Computed values

| Formula | Symmetry | Case | Theory | Remark | Result | experiment |
|---|---|---|---|---|---|---|
| NaMn2ScO4 | R-3m | - | r2SCAN+U | - | net magnetic moment μ 0.00 μB/atom | - |
| CeCuSe2 | P21/c | - | r²SCAN | the magnetic order is undecided | site magnetic moment (max.) 1.00 μ_B; μ_0M_s 0.13 T; FM stabilisation energy against the most favourable competing order 0.0 meV per magnetic atom | - |
| Mo₂O₂BrCl₅ | Pc | - | r2SCAN+U+rVV10 | - | cell volume per atom 22.9 Å^3/atom | - |
| Zn₃GeO₅ | P2₁/c | - | r²SCAN | - | net magnetic moment μ 0.00 μB/atom | - |
| GeMoO5 | P-1 | - | r2SCAN+rVV10 | - | cell volume per atom 10.7 Å^3/atom | - |
| potassium metavanadate | Pbcm | - | HSE06 | - | computed Eg (direct) 4.62 eV | band gap 3.1 eV (powder, 295 K, diffuse reflectance) |
| Hf₂PbO₂ | I4/mmm | (105) slab | r²SCAN | - | E_surf 1.03 J/m^2 | - |
| dicalcium cuprate | Immm | - | r²SCAN | - | cell volume per atom 12.4 Å^3/atom | volume 12.56 Å³/atom (diffraction) |
| TiSc₂SrS₆ | C2/m | - | r²SCAN | - | cell volume per atom 24.2 Å^3/atom | - |
| CuAlNF | I-42d | - | HSE06 | - | computed Eg (direct) 2.42 eV | - |
| Co₂MoTiGe₂ | I4̄2d | (100) slab, no spin | r2SCAN+rVV10 | may be polar | E_surf 2.93 J/m^2 | - |
| chalcopyrite-type zinc tin antimonide | - | - | r2SCAN+rVV10 | - | net magnetic moment μ 0.00 μB/atom | - |
| Zn₂Mn₆CN | P4/mmm | - | r2SCAN with spin-orbit coupling in second variation | - | orbital contribution μL to the moment of the most magnetic atom in r²SCAN 0.005 μ_B | - |
| SrCd2Sb2 | P-3m1 | (01-12) surface | r2SCAN+rVV10 | - | E_surf 0.61 J/m^2 | - |
| orthorhombic CuGeO3 | Pmma | - | r2SCAN+U+rVV10 | - | modulus of rigidity (G) 35 GPa; modulus of elasticity in tension 89 GPa | - |
| Mo2O5 | Pnna | - | r2SCAN+U | - | density ρ 3.30 g/cm3 | - |
| NbOF | Pmmm | - | r²SCAN | - | net magnetic moment μ 0.00 μB/atom | - |
| MgK₂SiO₄ | C222₁ | - | HSE06 | - | computed band gap Eg 5.57 eV | - |
| MnP-type molybdenum monoarsenide | - | - | r2SCAN+rVV10 | - | ΔEf -0.29 eV atom⁻¹ | - |
| Cu₅Ir₃ | Cmmm | - | r²SCAN | - | net magnetic moment μ 0.29 μB/atom | - |
| Mn₃O₂Se | C2/c | - | HSE06 | - | computed band gap Eg 1.76 eV | - |
| MoGaSbSe₅ | P1 | - | r2SCAN+rVV10 | - | density ρ 5.62 g/cm3; decomposition energy ΔEd (compound minus competing phases) 45 meV/atom; cohesive energy of the solid 3.71 eV atom⁻¹ | - |
| SrCu2S2 | I41/amd | - | r²SCAN | - | net magnetic moment μ 0.00 μB/atom | - |
| NiAcO₂ | P4/mmm | along: 0 0 1 | r²SCAN | - | theoretical tensile strength along c 36.7 GPa; critical tensile strain εc at peak stress 26 % | - |
| Rh₂BaSiS₆ | P1̄ | - | HSE06 | - | computed band gap Eg 2.06 eV | - |
| B3 magnesium sulfide | - | - | r2SCAN+rVV10 | - | cell volume per atom 22.5 Å^3/atom | MgS (Fm-3m): volume 17.61 Å³/atom (diffraction) |
| CaS3O9 | C2 | - | HSE06 | - | ΔEf -1.65 eV atom⁻¹ | - |
| Sr6Ge | P21/m | - | r²SCAN | - | density ρ 3.02 g/cm3; cohesive energy of the solid 2.36 eV atom⁻¹; Fermi-level density of states 0.36 per eV per atom | - |
| SnFeMn₂ | P4/mmm | - | r²SCAN | - | density ρ 7.71 g/cm3; decomposition energy ΔEd (compound minus competing phases) 56 meV/atom; cohesive energy of the solid 3.58 eV atom⁻¹; Fermi-level density of states 0.59 per eV per atom | - |
| ThCrS₃ | Pnma | - | r²SCAN | - | density ρ 6.07 g/cm3; decomposition energy ΔEd (compound minus competing phases) -8 meV/atom; cohesive energy of the solid 5.41 eV atom⁻¹ | - |
| orthorhombic calcium chloride | Pnnm | (110) slab | r²SCAN | - | ionisation energy 7.95 eV | - |
| FeLiSeS | Pna2₁ | - | r2SCAN+rVV10 | - | net magnetic moment μ 0.00 μB/atom | - |